Within r2SCAN, the neutral point defect v<sub>Se</sub> (site 3 of 4) in trigonal HgZn<sub>3</sub>Se<sub>4</sub> (P3m1, No. 156) (32-site supercell) is found to have a calculated largest gap near E<sub>F</sub> of 1.039 eV and a calculated HOMO-LUMO gap of 1.039 eV. S substituting for N in Ba4N2FBr (R-3m) (1 in 8) was studied in r2SCAN, where its calculated largest gap near E<sub>F</sub> equals 1.004 eV and its calculated HOMO-LUMO gap equals 0.000 eV. Mo substituting for W (5-fold site) in Ag2W2O7 (P-1) (1 in 8) was studied in r2SCAN+SOC, where its calculated largest gap near E<sub>F</sub> equals 1.657 eV and its calculated HOMO-LUMO gap equals 1.657 eV. The neutral point defect F<sub>i</sub> in rhombohedral RbAuF<sub>6</sub> (R-3, No. 148) (24-site supercell) was studied in HSE06, where its calculated largest gap near E<sub>F</sub> equals 3.870 eV, its calculated HOMO-LUMO gap equals 3.870 eV, its total spin magnetic moment of the cell equals 1 μ_B and its maximum site-projected spin moment equals 0.764 μ_B. Within HSE06@PBE, HfSSe (P3m1) is found to have a calculated largest gap near E<sub>F</sub> of 1.090 eV and a calculated HOMO-LUMO gap of 1.090 eV. Within HSE06, the point defect P<sub>Te</sub> (site 1 of 3) in tetragonal MgCd<sub>5</sub>Te<sub>6</sub> (P-4m2, No. 115) (sublattice concentration 1/12) is found to have a calculated largest gap near E<sub>F</sub> of 1.572 eV and a calculated HOMO-LUMO gap of 0.000 eV. The point defect F<sub>N</sub> in rock-salt yttrium(III) nitride (Fm-3m, No. 225) (F doping level: 3.7%) was studied in MN15-L, where its calculated largest gap near E<sub>F</sub> equals 0.562 eV and its calculated HOMO-LUMO gap equals 0.000 eV. Experiment gives undoped YN (Fm-3m) a band gap of 1.5 eV. Within HSE06, the point defect Zr<sub>Hg</sub> in beta-mercury(II) sulfide (F-43m, No. 216) (Zr doping level: 12.5%) is found to have a calculated largest gap near E<sub>F</sub> of 0.627 eV. As measured, HgS (F-43m) has an optical gap of 0.54 eV (film, absorption edge from transmission and reflection). The neutral point defect Ga<sub>Al</sub> in trigonal GaAlSeS (P-3m1, No. 164) (32-site supercell) was studied in MN12-SX, where its calculated largest gap near E<sub>F</sub> equals 2.051 eV and its calculated HOMO-LUMO gap equals 2.051 eV. Within r2SCAN, monoclinic Ga<sub>2</sub>AlB<sub>2</sub>As<sub>5</sub> (Cm, No. 8) is found to have a calculated largest gap near E<sub>F</sub> of 0.803 eV and a calculated HOMO-LUMO gap of 0.803 eV. Within DD-RSH-CAM, Mn substituting for Cu in SrCuF4 (I4/mcm) (1 in 4) (remark: doubtful) is found to have a calculated largest gap near E<sub>F</sub> of 9.000 eV. Within HSE06, O substituting for F in K2NaCuF6 (Fm-3m) (16.7% O) (remark: doubtful) is found to have a calculated largest gap near E<sub>F</sub> of 4.801 eV, a total spin magnetic moment of the cell of 1 μ_B and a maximum site-projected spin moment of 1.078 μ_B. Within r2SCAN, the point defect Pt<sub>Si</sub> (site 2 of 3) in orthorhombic barium silicide (Pnma, No. 62) (sublattice concentration 1/16) is found to have a calculated largest gap near E<sub>F</sub> of 0.459 eV and a calculated HOMO-LUMO gap of 0.000 eV. Experiment gives undoped BaSi2 (Pnma) a band gap of 1.24 eV (diffuse reflectance). A neutral Ag-on-Zn antisite in Ag2ZnCl4 (I-4) (35-atom cell) was studied in RS-DDH, where its calculated largest gap near E<sub>F</sub> equals 3.201 eV, its calculated HOMO-LUMO gap equals 1.444 eV, its total spin magnetic moment of the cell equals 1 μ_B and its maximum site-projected spin moment equals 0.288 μ_B. The point defect Cu<sub>Nb</sub> in lithium niobite (LiNbO<sub>2</sub>) (sublattice concentration 1/8) was studied in HSE06, where its calculated largest gap near E<sub>F</sub> equals 0.244 eV and its calculated HOMO-LUMO gap equals 0.000 eV. Within DD-r2SCANH, monoclinic Ba<sub>2</sub>CaAl<sub>2</sub>P<sub>4</sub> (C2/m, No. 12) is found to have a calculated largest gap near E<sub>F</sub> of 1.304 eV and a calculated HOMO-LUMO gap of 1.304 eV. The point defect Ge<sub>C</sub> (site 6 of 6) in monoclinic Si<sub>2</sub>C<sub>3</sub> (Cm, No. 8) (sublattice concentration 1/30) was studied in DSH, where its calculated largest gap near E<sub>F</sub> equals 1.623 eV and its calculated HOMO-LUMO gap equals 1.623 eV. Within HSE06+D3(BJ), monoclinic W<sub>2</sub>Mo<sub>2</sub>S<sub>7</sub>Te (Pm, No. 6) is found to have a calculated largest gap near E<sub>F</sub> of 1.090 eV and a calculated HOMO-LUMO gap of 1.090 eV. The point defect S<sub>N</sub> (site 1 of 3) in orthorhombic Zn<sub>2</sub>SnGeN<sub>4</sub> (Pmn2<sub>1</sub>, No. 31) (sublattice concentration 1/16) was studied in HSE06, where its calculated largest gap near E<sub>F</sub> equals 1.632 eV and its calculated HOMO-LUMO gap equals 0.000 eV. The neutral point defect v<sub>Cl</sub> in trigonal La<sub>2</sub>PbCl<sub>2</sub> (P-3m1, No. 164) (30-site supercell) was studied in DD-RSH-CAM, where its calculated largest gap near E<sub>F</sub> equals 0.275 eV and its calculated HOMO-LUMO gap equals 0.000 eV. A neutral Mg vacancy (6-fold site) in Mg2Ge3O8 (P63mc) (26-atom cell) was studied in HSE06, where its calculated largest gap near E<sub>F</sub> equals 3.252 eV, its calculated HOMO-LUMO gap equals 0.037 eV, its total spin magnetic moment of the cell equals 2 μ_B and its maximum site-projected spin moment equals 0.404 μ_B. Within HSE06, the point defect Li<sub>Pb</sub> in scrutinyite (plumbic oxide) (sublattice concentration 1/8) is found to have a calculated largest gap near E<sub>F</sub> of 0.672 eV, a calculated HOMO-LUMO gap of 0.672 eV, a total spin magnetic moment of the cell of 3 μ_B and a maximum site-projected spin moment of 0.870 μ_B. In experiments on undoped PbO2 (β, P42/mnm), the optical gap is 1.7 eV. The neutral point defect Si<sub>Sn</sub> (site 1 of 2) in triclinic Sn<sub>2</sub>Si<sub>5</sub>Ge<sub>7</sub> (P1, No. 1) (28-site supercell) was studied in HSE06, where its calculated largest gap near E<sub>F</sub> equals 0.938 eV and its calculated HOMO-LUMO gap equals 0.938 eV. Within TPSSh, the neutral point defect v<sub>Br</sub> (site 2 of 2) in monoclinic Ti<sub>2</sub>HgBr<sub>4</sub> (C2/m, No. 12) (28-site supercell) (remark: doubtful) is found to have a calculated largest gap near E<sub>F</sub> of 0.610 eV and a calculated HOMO-LUMO gap of 0.610 eV.